Calculated properties

DFT-PBEsol run on barium chromium oxide BaCrO4 in I41/a, [100] axis strained uniaxially by -1% finished: cell volume per atom = 15.3 Å3/atom; vs lab value: unstrained BaCrO4 (Pnma): volume 15.38 Å³/atom (diffraction)
PET-OMAD-S (machine-learned potential) run on Ga4AlP3As2 in Imm2 finished: Voigt–Reuss–Hill shear modulus = 41.51 GPa, Hill Young's modulus EH = 104.7 GPa, Poisson's ratio (Hill) = 0.261, hardness (Vickers, empirical estimate) = 6.268 GPa, polycrystalline longitudinal sound velocity = 5.460 km/s, vt (polycrystal) = 3.106 km/s
rVV10 run on C6N12O16 in P21/c, under 1 GPa pressure finished: cell volume per atom = 11.1 Å3/atom; vs lab value: C6N12O16 (P21/c) at ambient pressure: volume 12.14 Å³/atom (298 K, diffraction)
MACE-MPA-0 (machine-learned potential) run on BaCuSeO6 in P312 finished: elastic stiffness coefficient c44 = 21.63 GPa, Poisson's ratio (Hill) = 0.348, polycrystalline longitudinal sound velocity = 4.815 km/s, vt (polycrystal) = 2.324 km/s, Debye temperature ΘD from the average sound velocity = 319.9 K
DFT-PBEsol run on MnBO3 in R-3c, cell parameters taken from YbBO3 finished: spectral reflectance at 589 nm = 12.36 %, real part of the complex refractive index at 589 nm = 1.672, 589 nm extinction coefficient = 0.701, real part of the complex refractive index at 193 nm = 1.518, 193 nm extinction coefficient = 0.447
rVV10 run on C6H10Cl4N4Sn in P-1 finished: hole effective mass mh* harmonically averaged over directions = 1.357 mₑ, Voigt–Reuss–Hill shear modulus = 3.91 GPa, Hill Young's modulus EH = 10.58 GPa, Poisson's ratio (Hill) = 0.351
DFT-PBEsol run on Pd3FePt4 intermetallic in P4/mmm finished: lowest zone-center optical phonon frequency (negative if imaginary) = 45.68 cm⁻¹
PET-OMAD-S+D3(BJ) (machine-learned potential) run on Al2Se3S2 in Cm, [010] axis strained uniaxially by -2% finished: energy difference ΔE with respect to the unstrained lattice = 3.021 meV/atom, longitudinal stress in uniaxial tension (+) or compression (−) = -2.352 GPa
evGW0@r2SCAN run on Na2Sb2SeS3 in R-3m (remark: doubtful: the cell's symmetry or starting geometry may have kept it from a lower structure) finished: theoretical electronic band gap = 1.52 eV
rVV10 run on hafnium titanium vanadium selenide Hf2TiV2Se10 in P-3m1 finished: cell volume per atom = 23.2 Å3/atom
DFT (r2SCAN) run on vanadium arsenide V3As2 in P4/m (remark: doubtful) finished: net magnetic moment μ = 0.54 μB per atom
SOGGA11 run on Co2NiIr2Al5 intermetallic in P1, ordered P1 structure (remark: doubtful: it includes the strain energy of another functional's geometry) finished: formation energy = -0.74 eV per atom
hybrid DFT (HSE06) run on uranium copper arsenide UCuAs2 in P4/nmm, +0.5% equibiaxial strain in (001) finished: density of states N(E) averaged over approximately EF ± 0.2 eV = 0.269 states/eV per atom, electron spin polarization in an energy window around EF = 36.88 %
DFT-PBEsol run on CuHfO3 in R-3 finished: net magnetic moment μ = 0.20 μB per atom
DFT (r2SCAN) run on Y4Ir3Au in P4/mmm, +3% uniaxial strain along [100] finished: density of states N(E) averaged over approximately EF ± 0.2 eV = 0.449 states/eV per atom, energy difference ΔE with respect to the unstrained lattice = 3.795 meV/atom, longitudinal stress in uniaxial tension (+) or compression (−) = 1.555 GPa
CHGNet 0.3.0 (machine-learned potential) run on manganese cobalt fluoride MnCoF6 in R-3 finished: lowest zone-center optical phonon frequency (negative if imaginary) = 104.4 cm⁻¹
BEEF-vdW run on MgAlInSiO6 in R3 finished: hole effective mass mh* harmonically averaged over directions = 2.165 mₑ
PET-OMat-S (machine-learned potential) run on Al5N2As3 in R3m finished: formation energy = -0.46 eV per atom
DFT-PBEsol run on Sr2Zn4Ga3Sn intermetallic in P-4m2, -1.2% equibiaxial strain in (110) finished: cell volume per atom = 20.5 Å3/atom
DFT-PBEsol run on Co4Ag3 intermetallic in I4/mmm finished: formation energy = 0.25 eV per atom
DFT-PBEsol run on BaCoCu2 in R-3m finished: B0 = 64 GPa
LAK run on YTaN2O in P4mm, under 10 GPa pressure finished: CBM effective mass = 0.26 mₑ
DFT-PBEsol run on Pu3Sn intermetallic in P4mm, +0.5% equibiaxial strain in (100) finished: cell volume per atom = 23.6 Å3/atom
TM run on sodium uranium bromide Na2UBr6 in Fm-3m finished: net magnetic moment μ = 0.22 μB per atom